Calculated properties

At the LDA level, Cs [Im-3m] shows a Hill-averaged Poisson ratio of 0.339. When it is measured, the Poisson's ratio is 0.295.
At the PBE level, zinc-blende AlP [F-43m] shows a Hill-averaged Poisson ratio of 0.262, an aggregate compressional wave velocity V_P of 7.945 km s⁻¹, a transverse wave speed c_T in a polycrystalline solid of 4.512 km s⁻¹ and a θ_D^el of 542.0 K. Measurements on it find a Debye temperature of 687 K (300 K).
According to PBEsol, ordered Sn0.5Ge0.5 [F-43m] has a Hill-averaged Poisson ratio of 0.257, an aggregate compressional wave velocity V_P of 4.113 km s⁻¹, a transverse wave speed c_T in a polycrystalline solid of 2.352 km s⁻¹ and a θ_D^el of 254.7 K.
At the r2SCAN level, Ag [Fm-3m] shows a Hill-averaged Poisson ratio of 0.366, an aggregate compressional wave velocity V_P of 3.753 km s⁻¹, a transverse wave speed c_T in a polycrystalline solid of 1.725 km s⁻¹ and a θ_D^el of 223.7 K. Experiment gives it a Poisson's ratio of 0.38 (fcc), a longitudinal speed of sound of 3.6 km/s (isotropic), a transverse speed of sound of 1.59 km/s (polycrystal, 293 K) and a Debye temperature of 215 K (fcc, 298 K).
At the PBEsol level, rock-salt ZrN [Fm-3m] shows a Hill-averaged Poisson ratio of 0.254, an aggregate compressional wave velocity V_P of 8.075 km s⁻¹, a transverse wave speed c_T in a polycrystalline solid of 4.638 km s⁻¹ and a θ_D^el of 673.4 K. As measured, it has a Poisson's ratio of 0.25 and a Debye temperature of 515 K (B1, calorimetric, computed per mole of metal atoms, not per mole of all atoms, low-temperature specific heat).
According to RPBE, Au [Fm-3m] has a Hill-averaged Poisson ratio of 0.411, an aggregate compressional wave velocity V_P of 2.956 km s⁻¹, a transverse wave speed c_T in a polycrystalline solid of 1.146 km s⁻¹ and a θ_D^el of 145.6 K. Experimentally, Au (Fm-3m) has a Poisson's ratio of 0.42 (fcc), a longitudinal speed of sound of 3.24 km/s (polycrystal, 295 K), a transverse speed of sound of 1200 m/s (293 K, hard-drawn) and a Debye temperature of 170 K (3-layer polytype, calorimetric, Debye curve fitted where Cm = half of 3R).
According to MEAM (force field), Li7Mg [Im-3m] has a Hill-averaged Poisson ratio of 0.331.
According to PBE, Na2LiAlF6 [Fm-3m] has a Hill-averaged Poisson ratio of 0.257, an aggregate compressional wave velocity V_P of 5.951 km s⁻¹, a transverse wave speed c_T in a polycrystalline solid of 3.403 km s⁻¹ and a θ_D^el of 504.3 K.
According to PBEsol, face-centered cubic Ru has a Hill-averaged Poisson ratio of 0.259, an aggregate compressional wave velocity V_P of 6.962 km s⁻¹, a transverse wave speed c_T in a polycrystalline solid of 3.973 km s⁻¹ and a θ_D^el of 553.9 K. Experiment gives Ru (P63/mmc) a longitudinal speed of sound of 6.78 km/s (single crystal, 295 K), a transverse speed of sound of 3668 m/s (polycrystal, 293 K) and a Debye temperature of 555 K (compiled low-temperature limit). Experiment gives Ru (hcp, P63/mmc) a Poisson's ratio of 0.25 (298 K, annealed).
At the PBEsol level, Li2Ga2SiGe [P-4m2] (remark: doubtful) shows a Hill-averaged Poisson ratio of 0.215.
According to MACE-MPA-0+D3(BJ) (machine-learned potential), Zn4SnSiO8 [F-43m] has a Hill-averaged Poisson ratio of 0.373, an aggregate compressional wave velocity V_P of 6.293 km s⁻¹, a transverse wave speed c_T in a polycrystalline solid of 2.836 km s⁻¹ and a θ_D^el of 429.2 K.
At the r2SCAN level, Ta [Im-3m] shows a Hill-averaged Poisson ratio of 0.347, an aggregate compressional wave velocity V_P of 4.213 km s⁻¹, a transverse wave speed c_T in a polycrystalline solid of 2.041 km s⁻¹ and a θ_D^el of 260.4 K. Measurements on it find a Poisson's ratio of 0.35 (annealed), a longitudinal speed of sound of 4.16 km/s (300 K, Hill average of single-crystal elastic constants), a transverse speed of sound of 2.03 km/s and a Debye temperature of 245 K (representative value).